Calculated properties

formula & space group & system & theory & remark & theoretical E$_{g}$ [eV] & measured \\
\hline
monoclinic Br2 Cl1 I3 Rb2 W1 & No. 8 & - & HSE06 & doubtful & 0.5 & - \\
monoclinic Br6 Ge1 Mn2 & No. 12 & 2D form, 2 layers & rVV10 & - & 1.6 & - \\
monoclinic Br1 O2 Sr1 Tl1 & No. 11 & (010) face, 6.5 Å film & HSE03 & - & 3.2 & - \\
monoclinic Ba1 I2 O6 & No. 15 & (110) face, 12.3 Å film & PBEsol & - & 3.5 & - \\
tetragonal Sc4 Y1 & No. 139 & (110) face, 9.3 Å film & LDA & - & 0.0 & - \\
tetragonal Ga1 Ir4 Sc5 & No. 123 & (110) face, 4.5 Å film & HSE06 & - & 0.0 & - \\
triclinic S1 Sb3 Se2 & No. 1 & - & HSE06+D3(BJ) & - & 0.0 & - \\
rhombohedral Pt3 Ru2 & No. 166 & (10$\bar{1}$1) face, 4.7 Å film & r²SCAN & - & 0.0 & - \\
orthorhombic Al1 In1 S2 Se1 & No. 36 & 2D form, 2 layers & HSE12 & - & 3.2 & - \\
NiAl2 & I4/mmm & (100) surface, 6.0 Å film & mBEEF & - & 0.0 & - \\
sodium antimony disulfide (NaSbS$_{2}$) & - & thin film exposing the (001) face, about 11 Å thick & HSEsol & - & 0.8 & - \\
orthorhombic Co6 Fe1 Mn5 & No. 65 & (010) face, 17.9 Å film & r²SCAN & - & 0.0 & - \\
NbSn2 & I4/mmm & (100) surface, 3.6 Å film & PBEsol & - & 0.0 & bulk NbSn2 (Fddd): band gap = 0 eV (a metal, no gap) \\
rhombohedral Ta2 W5 & No. 166 & (0001) face, 6.4 Å film & HSE06 & - & 0.0 & - \\
Cu2V2O7 & Fdd2 & (010) surface, 5.1 Å film & HISS & not the ground state & 3.7 & bulk Cu2V2O7 (Fdd2): band gap = 2.13 eV (powder, diffuse reflectance) \\
F6 Mn1 Na1 Rb2 & - & thin film exposing the (100) face, about 12 Å thick, with Cl for the outermost F & HSE06 & - & 2.2 & - \\
orthorhombic F7 In1 Lu2 & No. 65 & - & B3LYP & - & 5.6 & - \\
monoclinic S2 Se2 V5 & No. 12 & - & HISS & - & 0.0 & - \\
cubic Co2 Mn1 Ta1 & No. 225 & (110) face, 4.2 Å film & r2SCAN+rVV10 & - & 0.0 & - \\
Cs2BaI4 & C2/m & (010) surface, 10.2 Å film & HISS & - & 4.7 & - \\
Ba1 Ge1 Ni1 & - & thin film exposing the (001) face, about 8 Å thick (on the ordered crystal's own axes), with Ga for the outermost Ge & PBEsol & - & 0.0 & - \\
SnGeC2 & P-4m2 & - & r²SCAN & - & 1.6 & - \\
NaCl-type plutonium monobismuthide & - & (110) face, 13.4 Å film & LDA & not the ground state & 0.0 & - \\
ZrSn3O8 & Immm & - & HSE06 & - & 3.6 & - \\
Nb1 Pt3 Rh1 & - & thin film exposing the (001) face, about 8 Å thick ({110} on the underlying tetragonal axes), with V for the outermost Nb & HSE06 & - & 0.0 & - \\
tetragonal ordered YAs$_{0.2}$Sb$_{0.8}$ & No. 139 & (100) face, 4.3 Å film & HSE06 & - & 1.1 & - \\
F4 Ni1 Sr1 & - & thin film exposing the (010) face, about 7 Å thick (on the ordered crystal's own axes), with Cl for the outermost F & vdW-DF-cx & - & 0.7 & - \\
tetragonal Br2 Cl4 Pt1 Tl2 & No. 139 & (101) face, 5.7 Å film & PBEsol & - & 1.5 & - \\
orthorhombic nickel diselenide & - & (100) face, 9.7 Å film & r²SCAN & - & 0.0 & - \\
Ta4PtNi & - & (101) film, about 8 Å thick, with Pd for the outermost Ni & BEEF-vdW & - & 0.0 & - \\
orthorhombic Fe1 Mn5 & No. 65 & - & PBEsol+DMFT & - & 0.0 & - \\
monoclinic Ca2 Sr5 & No. 15 & (001) face, 10.6 Å film & v2-sregTM & - & 0.0 & - \\